[r2SCAN meta-GGA] monoclinic Ag4TeSeS4 [Cm]: computed band-gap energy = 0.00 eV
[DFT (PBEsol)] orthorhombic HfRhSi [Pnma]: volume per atom = 15.4 Å³ per atom
[r2SCAN meta-GGA] monoclinic Ca3Cu4Si2 (010) surface [C2/m], 8.0 Å thin film: average nearest-neighbour interatomic distance = 2.509 Å, distance between the top and bottom atomic planes of the slab = 6.364 Å, closest atom–atom distance = 2.263 Å
[AM05] η-Ti4Cu2O, Zr-on-Ti substitution (6-fold site), sublattice concentration 1/16: DOS within ~0.4 eV of E_F = 0.945 states/eV per atom, spin polarisation in the vicinity of the Fermi level = -0.23 %, total magnetization of the cell = 0.208 Bohr magnetons, maximum local spin moment = 0.016 Bohr magnetons
[DFT (PBEsol)] tetragonal Nb4N5 [I4/m]: volume per atom = 11.0 Å³ per atom [experiment: volume = 11.28 Å³/atom (diffraction)]
[EV93] MgPb2S2Se [P3m1]: m_e* = 0.32 m_0
[HSE06 hybrid DFT] delafossite ScCuO2 [R-3m], Cd-on-Cu substitution, sublattice concentration 1/7 (remark: doubtful: a missing or small moment may come from starting with too little spin, or none): computed largest gap near E_F = 2.003 eV, total magnetization of the cell = 0.000 Bohr magnetons, maximum local spin moment = 0.000 Bohr magnetons [experiment: undoped ScCuO2 (3-layer polytype, R-3m): optical gap = 3.88 eV (powder, UV-vis absorption spectra)]
[HSE06 hybrid DFT] tetragonal Nb3Au (110) surface [P4/mmm], 7.1 Å thin film: work function = 4.43 eV
[r2SCAN meta-GGA] tetragonal Cs2TiClBr5 [I4mm] (remark: doubtful): m_e* = 2.34 m_0
[r2SCAN+SOC] Y8SiSe3S4 [R-3m], I substituting for Se, 1 in 6 (remark: doubtful: it includes the strain energy of another functional's geometry): energy of substitution = 2.54 eV
[r2SCAN+rVV10] hexagonal NbNiSn [P63/mmc], neutral Ni vacancy, 36-atom supercell: DOS within ~0.4 eV of E_F = 0.786 states/eV per atom
[DFT-LDA] cubic K2VBr6 [Fm-3m], neutral K vacancy, 36-atom supercell: DOS within ~0.4 eV of E_F = 0.488 states/eV per atom, spin polarisation in the vicinity of the Fermi level = 81.35 %, total magnetization of the cell = 2.999 Bohr magnetons, maximum local spin moment = 0.811 Bohr magnetons
[r2SCAN+rVV10+SOC] La2Ni2Zn [Immm], neutral La vacancy, 30-atom cell: DOS within ~0.4 eV of E_F = 0.738 states/eV per atom
[HSE06 hybrid DFT] rhombohedral antimony(III) telluride [R-3m], Co-on-Sb substitution, sublattice concentration 1/14 (remark: doubtful: it includes the strain energy of another functional's geometry): energy of substitution = 0.42 eV
[r2SCAN meta-GGA] monoclinic Bi3SbGa2Te9 [Cm], free-standing 2D crystal, 1L (remark: doubtful): conduction band minimum below the vacuum level = 4.60 eV
[GFN1-xTB (tight binding)] Si7C5 [Pm], neutral C vacancy (site 5 of 5), 24-atom cell: DOS within ~0.4 eV of E_F = 0.216 states/eV per atom